At the Boltzmann equation in r²SCAN+D4 level, La2GeI2 (space group #166) (temperature: 300) shows a r2SCAN BTE lattice thermal conductivity at room temperature, averaged over x, y and z of 3.26 W/(m·K). According to Boltzmann equation in r²SCAN+rVV10, CaY2CBr4 (space group #164) (temperature: 300) has a r2SCAN BTE lattice thermal conductivity at room temperature, averaged over x, y and z of 3.51 W/(m·K), a lattice thermal conductivity along the least conductive direction at room temperature (BTE, r2SCAN) of 0.51 W/(m·K), a κL anisotropy (max/min) at room temperature from the r²SCAN phonon BTE of 9.79, an average phonon linewidth-to-frequency ratio at room temperature from the Boltzmann transport equation with r2SCAN of 2.1 % and a relative coherence contribution to the lattice thermal conductivity at room temperature (BTE, r2SCAN) of 3 %. According to Boltzmann equation in r²SCAN, MgCrO4 (space group #63) (temperature: 300) has a r2SCAN BTE lattice thermal conductivity at room temperature, averaged over x, y and z of 9.70 W/(m·K). At the Boltzmann equation in r²SCAN+rVV10 level, UB2O6 (space group C2) (temperature: 300) shows a r2SCAN BTE lattice thermal conductivity at room temperature, averaged over x, y and z of 4.72 W/(m·K). According to Boltzmann equation in r²SCAN+rVV10, NdCdOBr3 (space group #164) (temperature: 300) has a r2SCAN BTE lattice thermal conductivity at room temperature, averaged over x, y and z of 3.30 W/(m·K), a lattice thermal conductivity along the least conductive direction at room temperature (BTE, r2SCAN) of 0.40 W/(m·K), a r2SCAN+rVV10 anisotropy ratio (max/min) of the lattice thermal conductivity at room temperature of 11.9, a mean relative phonon linewidth at room temperature (dispersion-corrected r2SCAN) of 2.8 % and a relative coherence contribution to the lattice thermal conductivity at room temperature (BTE, r2SCAN) of 4 %. According to Boltzmann equation in r²SCAN, delafossite CuScO2 (space group #166) (temperature: 300) has a r2SCAN BTE lattice thermal conductivity at room temperature, averaged over x, y and z of 22.90 W/(m·K). According to Boltzmann equation in r²SCAN+rVV10, PdZrSe2S2 (space group #166) (temperature: 300) has a r2SCAN BTE lattice thermal conductivity at room temperature, averaged over x, y and z of 16.64 W/(m·K), a lattice thermal conductivity along the least conductive direction at room temperature (BTE, r2SCAN) of 1.14 W/(m·K) and a relative coherence contribution to the lattice thermal conductivity at room temperature (BTE, r2SCAN) of 1 %. At the Boltzmann equation in r²SCAN level, NaLuGe (space group #216) (temperature: 300, grain: 50) shows a r2SCAN BTE lattice thermal conductivity at room temperature, averaged over x, y and z of 9.48 W/(m·K) and a κL (r2SCAN, T = 300 K, grain size 50 nm) of 2.1 W/(m·K). According to Boltzmann equation in r²SCAN, AlNbO3 (space group #187) (temperature: 300, grain: 20) has a r2SCAN BTE lattice thermal conductivity at room temperature, averaged over x, y and z of 42.70 W/(m·K) and a κL (r2SCAN, T = 300 K, grain size 20 nm) of 11.6 W/(m·K). According to Boltzmann equation in r²SCAN, TcP3 (space group #62) has a r2SCAN BTE lattice thermal conductivity at room temperature, averaged over x, y and z of 27.91 W/(m·K). At the Boltzmann equation in r²SCAN level, CsZnF3 (space group #194) (temperature: 300) shows a r2SCAN BTE lattice thermal conductivity at room temperature, averaged over x, y and z of 2.21 W/(m·K). At the Boltzmann equation in r²SCAN level, Ba3Co(CN)3 (space group #176) shows a r2SCAN BTE lattice thermal conductivity at room temperature, averaged over x, y and z of 2.81 W/(m·K). According to Boltzmann equation in r²SCAN, half-Heusler LiMgSb (space group F-43m) (temperature: 300, grain: 50) has a r2SCAN BTE lattice thermal conductivity at room temperature, averaged over x, y and z of 10.81 W/(m·K) and a κL (r2SCAN, T = 300 K, grain size 50 nm) of 3.8 W/(m·K). At the Boltzmann equation in r²SCAN level, SrTiO3 (space group Ima2) (temperature: 300, grain: 20) shows a r2SCAN BTE lattice thermal conductivity at room temperature, averaged over x, y and z of 5.44 W/(m·K) and a κL (r2SCAN, T = 300 K, grain size 20 nm) of 4.8 W/(m·K). Measurements on SrTiO3 (Pm-3m) find a thermal conductivity of 10 W/(m K) (295 K). According to Boltzmann equation in r²SCAN, RuPS (space group #14) has a r2SCAN BTE lattice thermal conductivity at room temperature, averaged over x, y and z of 38.85 W/(m·K). At the Boltzmann equation in r²SCAN level, Ce2AsON (space group #156) shows a r2SCAN BTE lattice thermal conductivity at room temperature, averaged over x, y and z of 10.71 W/(m·K). At the Boltzmann equation in r²SCAN level, PrSmO2Te (space group #129) (temperature: 300) shows a r2SCAN BTE lattice thermal conductivity at room temperature, averaged over x, y and z of 6.30 W/(m·K), a r2SCAN phonon thermal conductivity κph in the direction of poorest heat conduction at room temperature of 2.53 W/(m·K), a ratio of the largest to the smallest principal lattice thermal conductivity at room temperature calculated with r2SCAN of 3.2, a mean fractional phonon linewidth ⟨Γ/ω⟩ at room temperature from r²SCAN of 1.4 % and a relative coherence contribution to the lattice thermal conductivity at room temperature (BTE, r2SCAN) of 2 %. At the Boltzmann equation in r²SCAN level, B-Nb2O5 (space group #15) (temperature: 300) shows a r2SCAN BTE lattice thermal conductivity at room temperature, averaged over x, y and z of 6.99 W/(m·K). When Nb2O5 (amorphous) is measured, the thermal conductivity is 1 W/(m K) (film, 298 K, before heating, picosecond thermoreflectance). At the Boltzmann equation in r²SCAN level, NaZn2InS4 (space group R-3m) (temperature: 300) shows a r2SCAN BTE lattice thermal conductivity at room temperature, averaged over x, y and z of 4.82 W/(m·K), an average phonon linewidth-to-frequency ratio at room temperature from the Boltzmann transport equation with r2SCAN of 2.2 % and a relative coherence contribution to the lattice thermal conductivity at room temperature (BTE, r2SCAN) of 4 %. At the Boltzmann equation in r²SCAN level, Cs4UO5 (space group #79) (temperature: 300) shows a r2SCAN BTE lattice thermal conductivity at room temperature, averaged over x, y and z of 1.21 W/(m·K). At the Boltzmann equation in r²SCAN level, Au2ScInS4 (space group #10) (temperature: 300) shows a r2SCAN BTE lattice thermal conductivity at room temperature, averaged over x, y and z of 6.40 W/(m·K), an average phonon linewidth-to-frequency ratio at room temperature from the Boltzmann transport equation with r2SCAN of 2.2 % and a relative coherence contribution to the lattice thermal conductivity at room temperature (BTE, r2SCAN) of 3 %. According to Boltzmann equation in r²SCAN+rVV10, V2O5 (space group #11) (temperature: 300) has a r2SCAN BTE lattice thermal conductivity at room temperature, averaged over x, y and z of 3.16 W/(m·K). Experiment gives V2O5 (Pmmn) a thermal conductivity of 4.4 W/(m K) (298 K). According to Boltzmann equation in r²SCAN+rVV10, Cs2BaCdSb2 (space group Pmc21) (temperature: 300) has a r2SCAN BTE lattice thermal conductivity at room temperature, averaged over x, y and z of 0.54 W/(m·K). At the Boltzmann equation in r²SCAN+rVV10 level, BaZnAsF (space group #129) (temperature: 300) shows a r2SCAN BTE lattice thermal conductivity at room temperature, averaged over x, y and z of 4.77 W/(m·K). According to Boltzmann equation in r²SCAN, LiCu2TaS4 (space group #111) (temperature: 300) has a r2SCAN BTE lattice thermal conductivity at room temperature, averaged over x, y and z of 5.21 W/(m·K), a r2SCAN phonon thermal conductivity κph in the direction of poorest heat conduction at room temperature of 2.07 W/(m·K), a ratio of the largest to the smallest principal lattice thermal conductivity at room temperature calculated with r2SCAN of 3.3, a mean fractional phonon linewidth ⟨Γ/ω⟩ at room temperature from r²SCAN of 3.4 % and a relative coherence contribution to the lattice thermal conductivity at room temperature (BTE, r2SCAN) of 2 %. At the Boltzmann equation in r²SCAN level, NaSbTeO6 (space group P312) (temperature: 300) shows a r2SCAN BTE lattice thermal conductivity at room temperature, averaged over x, y and z of 12.32 W/(m·K). According to Boltzmann equation in r²SCAN, Cs2CuP (space group #63) (temperature: 300) has a r2SCAN BTE lattice thermal conductivity at room temperature, averaged over x, y and z of 0.61 W/(m·K). According to Boltzmann equation in r²SCAN+rVV10, ZrIBr (space group #187) (temperature: 300) has a r2SCAN BTE lattice thermal conductivity at room temperature, averaged over x, y and z of 11.08 W/(m·K). According to Boltzmann equation in r²SCAN, KBiO3 (space group Cmcm) (temperature: 300) has a r2SCAN BTE lattice thermal conductivity at room temperature, averaged over x, y and z of 10.97 W/(m·K) and a relative coherence contribution to the lattice thermal conductivity at room temperature (BTE, r2SCAN) of 2 %. According to Boltzmann equation in r²SCAN, Si3P2 (space group #12) (temperature: 300) has a r2SCAN BTE lattice thermal conductivity at room temperature, averaged over x, y and z of 39.35 W/(m·K). At the Boltzmann equation in r²SCAN level, Ca2AlTaO6 (space group P21/c) shows a r2SCAN BTE lattice thermal conductivity at room temperature, averaged over x, y and z of 6.46 W/(m·K). According to Boltzmann equation in r²SCAN, PrAcO2Te (space group P4/nmm) (temperature: 300) has a r2SCAN BTE lattice thermal conductivity at room temperature, averaged over x, y and z of 6.56 W/(m·K), a r2SCAN phonon thermal conductivity κph in the direction of poorest heat conduction at room temperature of 2.14 W/(m·K), a ratio of the largest to the smallest principal lattice thermal conductivity at room temperature calculated with r2SCAN of 4.1, a mean fractional phonon linewidth ⟨Γ/ω⟩ at room temperature from r²SCAN of 1.2 % and a relative coherence contribution to the lattice thermal conductivity at room temperature (BTE, r2SCAN) of 2 %.